Simulation summary

r²SCAN gives HgPbO₃ (11-20) in R-3 (8.7 Å thick layer) an electron affinity of 6.3 eV.
GGA-PBEsol predicts that Ir(Pt) (site 2 of 2) in D024 TiPt₃ in P6₃/mmc (1 of 24 replaced) has a density of states within about 0.4 eV of the Fermi level of 0.521 states/eV per atom.
GGA-PBEsol gives neutral V(Ca) in Ca₂Pt₃CuAl₄ in P-4m2 (periodic cell with 30 atoms) (remark: doubtful: it relaxed to a cell whose proportions differ from the given one's by over 8%) a density of states within about 0.4 eV of the Fermi level of 0.485 states/eV per atom.
HSE06+D3(BJ) predicts that As(Se) in TiPt₂S₅Se in P3m1 (1 of 4 replaced) has a calculated gap between filled and empty levels of 0.000 eV.
HSE gives neutral Mg(Rh) in Mg₃RhAg₂ in P-3m1 (vs. pure elements, 48 atoms/cell) (remark: doubtful: it includes the strain energy of another functional's geometry) a formation energy of 1.7 eV.
SOGGA gives V₂Pt₃Zn (110) in P4/mmm (7.7 Å thick layer) a work function of 4.8 eV.
HSE predicts that Sc₂PdCuAl₄ in Amm2 (remark: doubtful: it includes the strain energy of another functional's geometry) has a formation energy of -0.7 eV per atom.
MS1 gives SrMgAu (001) in Pnma (17.8 Å thick layer) a work function of 2.4 eV.
r2SCAN+rVV10 gives Ni(Fe) in FeRh₃Al₂ in P4/mmm (1 of 4 replaced) a substitution energy of 0.3 eV.
r²SCAN predicts that the (10-11) surface of MgBe2N2 in P-3m1 (6.8 Å film) has an ionization potential of 4.2 eV.
MS0 gives CdSr2Ca2O5 in Cm (remark: doubtful: it includes the strain energy of another functional's geometry) a formation energy of -2.6 eV per atom.
rVV10 predicts that Al3B5N5P3 in Cm has a formation energy of -0.6 eV per atom.
GGA-PBEsol predicts that NaLi2TeF in P4/mmm has a calculated band gap of 2.8 eV.
BEEF-vdW predicts that C14 ZrV₂ (10-10) (13.4 Å thick layer) (remark: doubtful: it includes the strain energy of another functional's geometry) has a surface energy of 2.1 J/m².
r²SCAN predicts that CoGe in Pnma has a density of states within about 0.2 eV of the Fermi level of 0.738 states/eV per atom.
MACE-MPA-0+D3(BJ) (machine-learned potential) predicts that Sb substituting for Te in a sheet of Li2TeI6 (1 in 7) has a substitution energy of -0.7 eV.
r²SCAN gives Cd(Hg) in Ca₂HgSn in Fm-3m (1 of 8 replaced) a substitution energy of 0.5 eV.
LDA gives NiGaSnSiO₆ in R3 a density of states within about 0.4 eV of the Fermi level of 0.346 states/eV per atom, a spin polarisation near the Fermi level of -51.05 % and a largest spin moment on one atom of 1.436 μB.
Experiment gives La2ZnTiO6 (P21/c) a volume of 12.33 Å³/atom (diffraction). GGA-PBEsol gives double perovskite La₂ZnTiO₆ a volume of 12 Å³ per atom.
LDA gives Se(At) (2-fold site) in a sheet of LaAt₃ (1 of 24 replaced) (remark: doubtful) a work function of 5.8 eV.
r2SCAN+SOC predicts that neutral V(Pt) in Pt₂CuAl in Pmmm (periodic cell with 32 atoms) has a density of states within about 0.4 eV of the Fermi level of 0.262 states/eV per atom.
LDA+U gives neutral Mn(Mg) in Mg₃MnN₃ in P3 (periodic cell with 42 atoms) a net spin moment of the cell of 5.001 μB and a largest spin moment on one atom of 4.218 μB.
r2SCAN+SOC gives Ga₄AlP₃Sb₂ (010) in Cm (6.1 Å thick layer) (remark: doubtful: it includes the strain energy of another functional's geometry) a surface energy of 0.7 J/m².
PBEsol+DMFT gives Hf₅MnSb₂ in I4/mcm a calculated band gap of 0.0 eV.